How well do first-principles methods describe K3Fe2Se4 (Pnma)?

### Volume
| source | value | notes |
|---|---|---|
| r²SCAN+rVV10 | 27.41 Å³/atom | calculated |
| measured | 28.14 Å³/atom | diffraction |